First-principles data

[r2SCAN0] SrZrP2O8 in No. 12: theoretical smallest direct gap = 7.084 eV
[GW (G0W0@r2SCAN)] CuNbO3 in No. 12, ε_biax = -1% in the (001) plane: theoretical band gap = 2.4 eV [observed: unstrained CuNbO3 (C2/m): band gap = 2.0 eV]
[r2SCAN+SOC] Hf2Zr2S3Se5 in P3m1 (remark: doubtful: it includes the strain energy of another functional's geometry): formation energy = -1.7 eV per atom
[LAK] Sn in No. 189: volume = 30 Å³ per atom [observed: Sn (I41/amd): volume = 27.05 Å³/atom (diffraction)]
[hybrid DFT (HSE06)] Pb3Ta2O8 in R-3m (remark: without LO-TO splitting): highest zone-center phonon frequency = 903 cm⁻¹
[DFT (PBEsol)] ScTa3Zr2 in No. 189: formation energy = 0.2 eV per atom
[PET-OMat-S (machine-learned potential)] Al2P in No. 164: volume = 17 Å³ per atom
[vdW-DF3-opt2] MgPb2Zn2Se5 in No. 119: formation energy = -0.6 eV per atom
[hybrid DFT (HSE06)] TiV2 in No. 139: elastic constant C13 = 113.5 GPa, elastic constant C33 = 277.2 GPa, elastic constant C44 = 25.83 GPa, Poisson's ratio (Hill average) = 0.362, longitudinal speed of sound in a polycrystal = 6.313 km/s, transverse speed of sound in a polycrystal = 2.931 km/s
[PBEsol+D3(BJ)] Cs3RbTeHI in No. 107: volume = 41 Å³ per atom
[PET-OMAD-S (machine-learned potential)] Pb3GeS3Se in No. 47: volume = 25 Å³ per atom
[LDA (VWN)] SrAg2PtGe in No. 107: density of states within about 0.2 eV of the Fermi level = 0.475 states/eV per atom
[r2SCAN+D3(BJ)] SbSeCl in No. 186: lowest optical phonon at the zone centre (negative if imaginary) = 23.12 cm⁻¹
[r2SCAN+rVV10] Zr3Mn3Co3Si2Ge in No. 44 (remark: doubtful: it includes the strain energy of another functional's geometry): energy of mixing from ZrMnCoGe and ZrMnCoSi in the F-43m structure = -0.153 meV/atom
[PET-OMat-S (machine-learned potential)] MnP-type WP in No. 62, ε_biax = -1% in the (010) plane: lowest optical phonon at the zone centre (negative if imaginary) = 116.4 cm⁻¹
[SOGGA] CsNdS2 in P63/mmc, at 2 GPa (remark: doubtful: the run may have ended in a false, metastable or unconverged electronic or spin state): largest spin moment on one atom = 2.873 μB
[DFT-LDA] Sn2Ge3Si3 in No. 38: shear modulus (Hill average) = 48.52 GPa, Young's modulus (Hill average) = 118.6 GPa, Poisson's ratio (Hill average) = 0.222, Vickers hardness (empirical estimate) = 7.327 GPa, longitudinal speed of sound in a polycrystal = 5.337 km/s, transverse speed of sound in a polycrystal = 3.189 km/s
[DFT (r2SCAN)] alpha-AlAsO4: lowest optical phonon at the zone centre (negative if imaginary) = 49.00 cm⁻¹
[DFT (r2SCAN)] Ga2Al3N5 in R3m, -3.6% biaxial strain in the (0001) plane: lowest optical phonon at the zone centre (negative if imaginary) = 97.44 cm⁻¹, mean lattice thermal conductivity at 300 K = 167.2 W/(m K), lattice thermal conductivity across the c axis at 300 K = 203.7 W/(m K), mean lattice thermal conductivity at 300 K with a single isotope of each element = 181.8 W/(m K)
[DFT-LDA] wurtzite ZnTe in No. 186, +4.5% [0001] uniaxial strain: energy relative to the unstrained cell = 15.22 meV/atom, uniaxial stress, positive in tension = 4.215 GPa
[DFT (r2SCAN)] Cu2SiS2Te in No. 44, P = 16 GPa: longest distance from S to its first shell of neighbours = 2.183 Å, change in volume = -13.82 %
[PET-OMAD-S (machine-learned potential)] zinc-blende CuI: volume = 26 Å³ per atom [observed: volume = 27.74 Å³/atom (diffraction)]
[MS-PBEl] BaBiAsB2O7 in No. 146: volume = 14 Å³ per atom
[BEEF-vdW] MgThI6 in P-31m: mean electron effective mass = 4.52 electron masses